DFT results

Compound; Space group; System; Method; Result; experiment
Al2NP; P3m1; Cd substituting for Al (4-fold site), under -2% of biaxial strain in the (0001) plane (on the ordered crystal's own axes), 1 in 18; DFT-PBEsol; "lattice constant a 3.390 Å; lattice constant c 5.912 Å; mean distance from the doped site to its nearest neighbour 2.182 Å; change in volume per atom 1.590 %"; -
NbO2; I41/a; Ta substituting for Nb, 1 in 8; DFT-PBE; "lattice constant a 9.715 Å; lattice constant c 6.044 Å; mean distance from the doped site to its 6 nearest neighbours 2.042 Å; change in volume per atom 0.056 %"; -
monoclinic MoSeTe; Pm; -; PBE+D3(BJ); "lattice constant a 6.143 Å; lattice constant b 3.348 Å; lattice constant c 13.13 Å; β of the conventional cell 96.09 °"; -
rhombohedral Al2YLaO6; R32; Pb dopant on an Al site, 1/8 substitution; DFT-PBEsol; "lattice constant a 5.404 Å; lattice constant c 13.20 Å; mean distance from the doped site to its 6 nearest neighbours 2.220 Å; change in volume per atom 5.722 %"; -
monoclinic ordered LaTa0.5Nb0.5O4; P2; -; DFT-r2SCAN; "lattice constant a 5.310 Å; lattice constant b 5.711 Å; lattice constant c 5.487 Å"; -
trigonal InGa2SbBi2; P3m1; -; DFT-r2SCAN; "lattice constant a 4.547 Å; lattice constant c 11.11 Å"; -
WSeTe; P-6m2; under -0.5% of biaxial strain in the (0001) plane; rev-vdW-DF2; "lattice constant a 3.398 Å; lattice constant c 13.65 Å"; -
orthorhombic PbAu2PSb; Amm2; -; DFT-PBEsol; "lattice constant a 11.93 Å; lattice constant b 3.520 Å; lattice constant c 12.01 Å; density 9.933 g/cm³; mean distance to the nearest neighbour 2.486 Å; mean distance from Pb to its nearest neighbour 2.932 Å"; -
tetragonal NbHf2VO8; I-4; -; DFT-r2SCAN; "lattice constant a 4.987 Å; lattice constant c 10.35 Å; density 8.112 g/cm³; mean distance to the nearest neighbour 1.952 Å; mean distance from Hf to its 8 nearest neighbours 2.192 Å"; -
shandite-type Pb2Rh3Se2; -; Mn dopant on a Pb site (6-fold site), 1/8 substitution; DFT-r2SCAN; "lattice constant a 5.741 Å; lattice constant c 14.57 Å; mean distance from the doped site to its 6 nearest neighbours 2.929 Å; change in volume per atom -1.508 %"; -
Mo2SSe2Te; P3m1; Cl substituting for Te, under +1.6% of biaxial strain in the (0001) plane, 1 in 4; PBE+D3(BJ); "lattice constant a 3.349 Å; lattice constant c 12.69 Å; mean distance from the doped site to its 3 nearest neighbours 2.481 Å; change in volume per atom -0.220 %"; -
cubic Na3SbO3; I-43m; N dopant on an O site, 1/12 substitution; DFT-PBEsol; "lattice constant a 9.552 Å; mean distance from the doped site to its nearest neighbour 1.960 Å; change in volume per atom 1.416 %"; -
inverse Heusler NiFe2Si; -; -; DFT-PBEsol; "lattice constant a 5.565 Å; density 7.651 g/cm³; mean distance to the nearest neighbour 2.410 Å; shortest distance between two atoms 2.410 Å"; a = 5.671 Å (inverse Heusler, Hg2CuTi type, XRD refinement)
monoclinic heptascandium decachloride; C2/m; -; DFT-PBEsol; "lattice constant a 18.78 Å; lattice constant b 3.496 Å; lattice constant c 12.20 Å"; a = 18.62, b = 3.537, c = 12.25 Å (single crystal, single-crystal X-ray diffraction, on the paper's own axes)
monoclinic PbSnGe2Se4; Pm; with +2.25% equibiaxial strain parallel to (001) in the ordered crystal's frame; rVV10; "lattice constant a 4.625 Å; lattice constant b 4.242 Å; lattice constant c 11.50 Å"; -
rhombohedral manganese(II) sulfide; R-3m; Ga dopant on a Mn site, 1/14 substitution; DFT-PBEsol; "lattice constant a 3.560 Å; lattice constant c 8.722 Å; mean distance from the doped site to its 6 nearest neighbours 2.531 Å; change in volume per atom 0.123 %"; -
RbLiTa2O6; Pmm2; -; DFT-PBEsol; "lattice constant a 3.990 Å; lattice constant b 7.964 Å; lattice constant c 4.016 Å"; -
trigonal SnGe6Pb; P3m1; -; DFT (LDA); "lattice constant a 4.147 Å; lattice constant c 13.71 Å"; -
trigonal HgCd2Te3; P3m1; Ag dopant on a Hg site, 1/4 substitution; DFT-PBEsol; "lattice constant a 4.566 Å; lattice constant c 11.25 Å; mean distance from the doped site to its 4 nearest neighbours 2.725 Å; change in volume per atom -1.469 %"; -
InGa5As6; Pmm2; -; DFT-PBEsol; "lattice constant a 4.065 Å; lattice constant b 12.22 Å; lattice constant c 5.748 Å"; -
WMoC2; Imm2; -; DFT-PBE; "lattice constant a 2.917 Å; lattice constant b 5.669 Å; lattice constant c 5.053 Å; density 12.08 g/cm³; mean distance to the nearest neighbour 2.200 Å; shortest distance between two atoms 2.199 Å"; -
Sc2Nb2BC; Cm; S substituting for C (next to 4 Nb and 2 Sc), 1 in 4; DFT-PBE; "lattice constant a 11.43 Å; lattice constant b 6.521 Å; lattice constant c 6.598 Å; mean distance from the doped site to its 6 nearest neighbours 2.438 Å; change in volume per atom 2.403 %"; -
Tl3TaSe4; I-43m; -; DFT-PBEsol; "lattice constant a 7.808 Å; density 7.745 g/cm³; mean distance to the nearest neighbour 2.695 Å; mean distance from Ta to its 4 nearest neighbours 2.397 Å"; -
tetragonal ordered Sn0.125Si0.375Ge0.5; P-4m2; -; DFT-PBE; "lattice constant a 4.061 Å; lattice constant c 11.51 Å"; -
monoclinic Al3P2As; Cm; S dopant on a P site (site 2 of 4), with 12.5% sulfur; DFT-PBE; "lattice constant a 20.48 Å; lattice constant b 3.956 Å; lattice constant c 6.819 Å; mean distance from the doped site to its 4 nearest neighbours 2.466 Å; change in volume per atom -0.431 %"; -
defect chalcopyrite mercury indium selenide; -; Al dopant on a Hg site, 1/5 substitution; DFT-PBEsol; "lattice constant a 5.818 Å; lattice constant c 11.63 Å; mean distance from the doped site to its 4 nearest neighbours 2.426 Å; change in volume per atom -0.062 %"; -
rhombohedral ordered CdS0.5Se0.5; R3m; -; DFT-PBEsol; "lattice constant a 4.213 Å; lattice constant c 20.67 Å; density 5.266 g/cm³; mean distance to the nearest neighbour 2.553 Å; shortest distance between two atoms 2.524 Å"; -
HfTiN2; P4/mmm; Zr substituting for Hf, 25% Zr; DFT-PBEsol; "lattice constant a 3.101 Å; lattice constant c 4.374 Å; mean distance from the doped site to its 6 nearest neighbours 2.211 Å; change in volume per atom 0.649 %"; -
omega-titanium; -; -; DFT-PBEsol; "lattice constant a 4.515 Å; lattice constant c 2.799 Å"; a = 4.627, c = 2.83 Å (polycrystal, X-ray diffraction)
orthorhombic ordered Sn0.5Ge0.25Si0.25O2; Cmm2; Ga dopant on a Sn site (site 1 of 2), 1/8 substitution; DFT-PBE; "lattice constant a 6.466 Å; lattice constant b 6.483 Å; lattice constant c 6.032 Å; mean distance from the doped site to its 6 nearest neighbours 2.007 Å; change in volume per atom -1.024 %"; -
β-silver bismuth selenide; -; -; DFT-PBEsol; "lattice constant a 4.132 Å; lattice constant c 19.29 Å; density 8.294 g/cm³; mean distance to the nearest neighbour 2.843 Å; mean distance from Se to its 6 nearest neighbours 2.878 Å"; "a = 4.165, c = 19.793 Å (diffraction); AgBiSe2 (P-3m1): density 7.95 g/cm³ (300 K, X-ray density)"
monoclinic SnMgO2; Pm; -; rev-vdW-DF2; "lattice constant a 6.587 Å; lattice constant b 4.092 Å; lattice constant c 7.113 Å"; -